Computed values

| Crystal | Symmetry | Method | Volume [Å³/atom] | experiment |
|---|---|---|---|---|
| trigonal Na14Mg2O9 | #147 | DFT-r2SCAN | 13.8 | - |
| monoclinic ScMg3Zr2 | #12 | DFT-r2SCAN | 23.0 | - |
| monoclinic CuIn2Se2S2 | #5 | r2SCAN+rVV10 | 24.3 | - |
| monoclinic CuCr2O5 | #15 | r2SCAN+U | 9.9 | - |
| orthorhombic ordered Hf0.5Zr0.5Si | #26 | DFT-r2SCAN | 17.3 | - |
| monoclinic SrLa2PuAs4 | #10 | r2SCAN+rVV10 | 28.6 | - |
| tetragonal CaCoAs2 | #129 | DFT-r2SCAN | 19.0 | - |
| rhombohedral Cs4LaAc3Se8 | #166 | r2SCAN+rVV10 | 37.6 | - |
| Ag5Au6Sn | Immm | DFT-r2SCAN | 17.9 | - |
| monoclinic Mg2RhIr | #8 | DFT-r2SCAN | 15.3 | - |
| monoclinic C4H8ClN | #14 | r2SCAN+rVV10 | 10.2 | volume = 10.87 Å³/atom (150 K, diffraction) |
| monoclinic TlBa2NpO6 | #12 | DFT-r2SCAN | 18.4 | - |
| orthorhombic CuPd2Se2 | #72 | DFT-r2SCAN | 16.8 | - |
| monoclinic Y4SbPSe2 | #10 | r2SCAN+rVV10 | 24.9 | - |
| Cm2CF2 | P-3m1 | DFT-r2SCAN | 16.3 | - |
| PdCu5Au6 | Immm | DFT-r2SCAN | 14.8 | - |